DFT results

1. Ba2TiMnO6 (space group Fm-3m): r²SCAN (remark: not the ground state) maximum spin magnetic moment on a single atom 2.732 μ_B
2. monoclinic LiVO₃ (space group C2/c, monoclinic): PBEsol computed energy gap 2.43 eV
3. orthorhombic RuMo₃Si₈ (space group Cmmm, orthorhombic), V_Mo⁰ defect (site 1 of 2), 24-atom cell, μi = μi(pure element): PW91 (remark: doubtful: it includes the strain energy of another functional's geometry) formation energy E_f 1.80 eV
4. hexagonal CsNiCl₃ (space group P6₃/mmc, hexagonal), Csᵢ⁰ defect, cell size N_atoms = 30: r²SCAN net μ_spin per cell 11 μ_B, maximum spin magnetic moment on a single atom 1.589 μ_B
5. tetragonal Zr₂N (001) (space group P4₂/mnm, tetragonal), 4.9 Å thick layer: vdW-DF-cx E_vac − EF 3.52 eV
6. CdMgSTe (space group P3m1), (11-20) surface, 4.3 Å film: PBE+D3 computed Eg^dir 3.036 eV
7. C54 TiSi₂: PBEsol mean atomic volume 13.8 Å³ per atom; vs experimental value: volume = 14.14 Å³/atom (diffraction)
8. ZrO2 (space group P42/nmc), (100) surface, 7.2 Å film: PBEsol EA 2.47 eV; vs experimental value: ZrO2 (phase not stated): electron affinity = 2.07 eV
9. monoclinic Sb₃GaSe₂Te₄ (space group Cm, monoclinic): PBE+D3(BJ) (remark: doubtful) N(E) within ~0.2 eV of EF 0.122 states/eV per atom
10. rucklidgeite (PbBi₂Te₄), freestanding sheet, layer count 1: rev-vdW-DF2 EA 4.57 eV
11. orthorhombic TiSi (space group Cmmm, orthorhombic): PBE N(E) within ~0.2 eV of EF 0.571 states/eV per atom, mean Fermi speed 4.143 10⁵ m/s
12. monoclinic GeSiN₂O (space group Cm, monoclinic): SevenNet-l3i5+D3(BJ) (machine-learned potential) mean atomic volume 12.8 Å³ per atom
13. orthorhombic Nb₂RhGa (110) (space group Pmmm, orthorhombic), 6.9 Å thick layer: PBEsol surface energy per unit area 2.02 J m-2
14. cubic HfIr₃ (space group Pm3̄m, cubic), V_Ir⁰ defect, cell size N_atoms = 32: r²SCAN N(E) within ~0.4 eV of EF 0.745 states/eV per atom
15. trigonal Ga₂SiTe (112̄0) (space group P3m1, trigonal), 4.1 Å thick layer: PBE surface energy per unit area 0.37 J m-2
16. ZrOSe (space group P213): HSE03 computed Eg^dir 3.383 eV
17. monoclinic YScNb₂O₈ (space group P2, monoclinic): PBEsol ε∞ (isotropic average) 5.326, n∞ (orientational average) 2.308
18. monoclinic YAl₂Sc₄N₇ (space group C2/m, monoclinic): PET-OMAD-S (machine-learned potential) incompressibility 198 GPa
19. trigonal Si₃CGe₂ (space group P3m1, trigonal), Cᵢ⁰ defect, 24-atom cell, μi = μi(pure element): PBE (remark: doubtful: it includes the strain energy of another functional's geometry) formation energy E_f 1.45 eV
20. rhombohedral AuAg (112̄0) (space group R3̄m, rhombohedral), 8.6 Å thick layer: PBEsol surface energy per unit area 1.22 J m-2
21. cubic ScAg₂Al (space group Fm3̄m, cubic), V_Sc⁰ defect, 32-atom cell, μi = μi(pure element): PET-MAD-S 1.6 (machine-learned potential) formation energy E_f 1.49 eV
22. rock-salt InN (001) (space group Fm3̄m, cubic), 7.0 Å thick layer: r²SCAN mean nearest-neighbour (NN) spacing 2.314 Å, film thickness measured between the outermost atomic centers 4.635 Å, shortest interatomic distance 2.310 Å
23. hexagonal ordered Hf₀.₅Ti₀.₅N (112̄0) (space group P6̄m2, hexagonal), 4.5 Å thick layer: LDA N(E) within ~0.2 eV of EF 0.667 states/eV per atom
24. R8 Si (101̄1), H-terminated 10.4 Å slab: WC EA 3.93 eV